DFT results

r2SCAN+rVV10 predicts that rhombohedral Be2AlF7 (R-3, No. 148) has an εs of 3.4.
DFT-HSE06 predicts that orthorhombic KCuHfTeS2 (Cmcm, No. 63) has a calculated minimum direct band gap of 0.48 eV.
PBEsol, harmonic predicts that double perovskite Pb2MgTeO6 (R-3, No. 148) (element: Te) has a minimum PBEsol ω_opt at Γ (< 0 if imaginary) of -13 cm-1, a highest Γ-point phonon frequency without LO-TO splitting (PBEsol) of 722 cm-1, a min ωph(q) over cell-doubling q (PBEsol, < 0 if imaginary) of 15 cm-1, a GGA-PBEsol frequency of the leading phonon instability (negative, 0 if absent) of -22 cm-1 and a maximum phonon frequency (PBEsol) of 723 cm-1. Measurements on Pb2MgTeO6 (Fm-3m) find a highest zone-centre phonon of 761 cm⁻¹ (powder, Raman).
PBEsol, harmonic predicts that tetragonal Sm2ThAlC (P4/mmm, No. 123) has a minimum PBEsol ω_opt at Γ (< 0 if imaginary) of 70 cm-1, a highest Γ-point phonon frequency without LO-TO splitting (PBEsol) of 392 cm-1, a min ωph(q) over cell-doubling q (PBEsol, < 0 if imaginary) of -2 cm-1 and a maximum phonon frequency (PBEsol) of 461 cm-1.
r2SCAN's bands fitted to HSE06's (with spin-orbit coupling) predicts that hexagonal NaH (P63/mmc, No. 194) (temperature: 600, bands: hse06, doping: 20) has a band gap Eg used in the calculation (HSE06 including spin–orbit interaction, overlap counted as negative) of 4.25 eV.
DFT-r2SCAN predicts that orthorhombic TlP2N3F2 (Fdd2, No. 43) has a total magnetic moment per atom of 0.00 μB/atom.
r2SCAN+rVV10 predicts that monoclinic Rb4Hg3Sn3F18 (C2/m, No. 12) has a ρ of 5.77 g/cm^3, an energy relative to the most stable decomposition products of 4 meV atom⁻¹ and a cohesion energy of 3.79 eV per atom.
vdW-DF3-opt2 predicts that trigonal BiTe2 (P-3m1, No. 164) has a total magnetic moment per atom of 0.00 μB/atom.
r2SCAN+rVV10 predicts that tetragonal CsBiTe (P4/nmm, No. 129) has a total magnetic moment per atom of 0.00 μB/atom.
r2SCAN, of the electrons alone, at long wavelengths predicts that tetragonal Sm2LuV3O12 (I41/a, No. 88) has a n of 2.156 and an optical birefringence of 0.095.
DFT-r2SCAN gives cubic Cs2Rb2(N3)3Cl (Pn-3, No. 201) a highest Γ-point phonon frequency without LO–TO splitting of 2126 cm-1, a Raman scattering efficiency of the strongest peak in the 120–400 cm⁻¹ range of 242.0 10⁻⁹ per cm and steradian, a total Raman dS/dΩ (non-LO modes, 120–400 cm⁻¹) of 486.4 10⁻⁹ per cm and steradian and an integrated intensity of the strongest Raman peak between 120 and 400 cm⁻¹ relative to the whole spectrum of 21 %.
r2SCAN, from the optical spectrum gives rhombohedral CaYS2 (R-3m, No. 166) a Drude plasma frequency of 4.68 eV.
DFT-HSE06 predicts that rhombohedral Cu6Hg3As4S12 (R3, No. 146) has a calculated minimum direct band gap of 1.29 eV, a ρ of 5.33 g/cm^3 and an energy relative to the most stable decomposition products of -7 meV atom⁻¹. Measurements on Cu6Hg3As4S12 (R3) find a density of 5.5 g/cm³ (aktashite).
DFT-r2SCAN predicts that Co3Ge2Si (P-62m) has a total magnetic moment per atom of 0.00 μB/atom.
r2SCAN+D4 predicts that rhombohedral (H3O)NO3 (R3, No. 146) has a total magnetic moment per atom of 0.00 μB/atom.
r2SCAN+rVV10, from the optical spectrum predicts that orthorhombic Lu2RuCF2 (Immm, No. 71) has a Drude plasma frequency of 4.19 eV.